Within r²SCAN, Cu5RuO4 (P2/m, no. 10) (remark: the magnetic order is undecided) is found to have a largest atomic moment of 1.12 μB, a magnetisation of 0.00 T and a size of the spin polarisation at Fermi level of 0.00 %.
FeVO4 (Cmcm, no. 63) was studied in r²SCAN+U, where its largest atomic moment equals 3.99 μB, its magnetisation equals 0.00 T and its lead of parallel spins over the best other order equals -23.1 meV per magnetic atom. Measurements on FeVO4 (P-1) find an ordered moment of 4.51 μB (for Fe, the largest of three sites, along the ellipse's major axis, at 2 K, by neutron diffraction).
Within r²SCAN, Ca2FeNbO6 (P1) is found to have a largest atomic moment of 3.84 μB, a magnetisation of 0.00 T and a lead of parallel spins over the best other order of -173 meV per magnetic atom.
Within r²SCAN, MnGaSi (Fdd2, no. 43) is found to have a largest atomic moment of 2.15 μB, a magnetisation of 0.00 T and a lead of parallel spins over the best other order of -170 meV per magnetic atom.
La2Co2Ru (C2/m, no. 12) was studied in r²SCAN, where its largest atomic moment equals 1.85 μB, its magnetisation equals 0.00 T, its size of the spin polarisation at Fermi level equals 0.00 % and its lead of parallel spins over the best other order equals -19 meV per magnetic atom.
Within r²SCAN+U+rVV10, Fe(OH)Br (C2/m, no. 12) is found to have a largest atomic moment of 3.43 μB, a magnetisation of 0.00 T and a lead of parallel spins over the best other order of -4 meV per magnetic atom.
Within r²SCAN+rVV10, Zn3Fe2Al4Te12 (I-42m, no. 121) is found to have a largest atomic moment of 3.41 μB, a magnetisation of 0.00 T and a lead of parallel spins over the best other order of -407 meV per magnetic atom.
Within r²SCAN+U, CoMnTiO4 (Imma, no. 74) is found to have a largest atomic moment of 4.13 μB, a magnetisation of 0.30 T and a lead of parallel spins over the best other order of -50 meV per magnetic atom.